Crystal & Symmetry & System & Method & Remark & Result & measured \\
\hline
rhombohedral Mo$_2$Nb$_2$W(0001) slab & R$\bar{3}$m, No. 166 & 13.8 Å thick layer & optB86b-vdW & - & workfunction 4.09 eV & - \\
monoclinic AgAl$_3$(0 0 1) slab & C2/m, No. 12 & 5.0 Å thick layer & vdW-DF-cx & - & workfunction 4.12 eV & - \\
triclinic AlGa$_3$O$_8$Pb$_2$ & P1, No. 1 & - & DFT (PBEsol) & - & mass density 6.224 g/cm3; mean nearest-neighbor separation 1.879 Å; cell length a 5.213 Å; lattice constant b 5.341 Å; c lattice constant 8.541 Å; average bond length from Ga to its 4 closest atoms 1.846 Å & - \\
ZrO$_2$ (zirconia) & - & thin film exposing the (010) face, thickness ~8 Å, Sn replacing the outermost Zr atoms & DFT (PBEsol) & - & calculated E$_g$ 1.66 eV & - \\
Pb2ZrTiO6 & Pmm2 & - & MACE-MPA-0 (machine-learned potential) & doubtful: the cell is unstable against strain in DFT & incompressibility 64 GPa & PbZr0.5Ti0.5O3 (alloy): bulk modulus 76 GPa (ceramic, sample possibly porous) \\
zinc-blende AlAs & F-43m & (110) surface, 14.2 Å film & PET-OMat-S (machine-learned potential) & - & E$_{surf}$ 0.71 J m⁻² & - \\
B20 CoGe & P213 & - & SevenNet-0 (machine-learned potential) & - & atomic volume 12.6 Å^3/atom & - \\
monoclinic Cl$_4$MgZn & C2/m, No. 12 & two-dimensional (2D) nanosheet, 2 ML & PBE+D3(BJ) & - & CBM depth below vacuum 3.37 eV & - \\
monoclinic Ge$_3$S$_2$Se$_2$Sn & Pm, No. 6 & two-dimensional (2D) nanosheet, 2 ML & r²SCAN+rVV10 & doubtful & CBM depth below vacuum 3.76 eV & - \\
monoclinic HfS$_2$Se$_2$W & Pm, No. 6 & - & r²SCAN+rVV10 & doubtful: it includes the strain energy of another functional's geometry & ΔH$_f$ -1.02 eV atom⁻¹ & - \\
tetragonal LaMn$_2$Si$_2$ & I4/mmm, No. 139 & - & DFT (PBE) & - & atomic volume 17.1 Å^3/atom & volume 17.96 Å³/atom (diffraction) \\
ScNbC2 & R-3m & (11-20) surface, 9.5 Å film & DFT (PBEsol) & - & mean nearest-neighbor separation 2.124 Å; vertical distance between the film's topmost and bottommost nuclei 7.883 Å; minimum interatomic distance 2.031 Å & - \\
Br$_2$I$_4$MgSn & - & two-dimensional (2D) nanosheet & DFT-LDA & - & CBM depth below vacuum 5.61 eV & - \\
SnO$_2$ (tin dioxide) & - & thin film exposing the (110) face, thickness ~7 Å, Hf replacing the outermost Sn atoms & DFT (PBEsol) & - & ionization energy 6.09 eV & - \\
PbSeO3 & P21/m & (001) surface, 19.2 Å film & PET-OMat-S (machine-learned potential) & doubtful: the cells may differ in a second way, such as a distortion that only some of them made, so their differences needn't come from the stated change & E$_{surf}$ 0.09 J m⁻² & - \\
GaSe (gallium selenide) & - & neutral Se vacancy ($\mathrm{V_{Se}}$) in a sheet, cell size N$_{atoms}$ = 36 & HSE06@PBE & doubtful & ionization energy 5.84 eV & - \\
tetragonal Hf$_2$O$_8$TiZr & P$\bar{4}$2m, No. 111 & - & LAK & doubtful: it includes the strain energy of another functional's geometry & enthalpy of mixing ΔH$_{mix}$ from the P$\bar{4}$2m end members Hf$_3$ZrO$_8$ and Ti$_3$ZrO$_8$ -27.36 meV/atom & - \\
Mg2SnPbO4 & I4mm & - & PBE+D3(BJ) & - & atomic volume 17.2 Å^3/atom & - \\
tetragonal In$_3$Mg & I4/mmm, No. 139 & - & r2SCAN meta-GGA & - & ΔH$_f$ -0.06 eV atom⁻¹ & - \\
rhombohedral MgSe$_2$Zn & R$\bar{3}$m, No. 166 & - & r2SCAN meta-GGA & doubtful & direction-averaged hole mass m$_h$ (harmonic mean) 0.564 mₑ & - \\
orthorhombic MoTaW(1 0 0) slab & Fmm2, No. 42 & 7.9 Å thick layer & DFT (PBEsol) & - & workfunction 4.17 eV & - \\
rock-salt barium sulfide(0 0 1) slab & - & 16.1 Å thick layer & HSE06@PBE & - & CBM depth below vacuum 1.90 eV & BaS (cubic, Fm-3m): electron affinity 0.84 eV (800 K) \\
AgCuAl & P3m1 & (11-20) surface, 5.6 Å film & DFT (PBEsol) & - & workfunction 4.18 eV & - \\
tetragonal Fe$_2$Ni$_3$Pt(1 1 0) slab & P4/mmm, No. 123 & 7.3 Å thick layer & DFT (PBEsol) & - & E$_{surf}$ 2.41 J m⁻² & - \\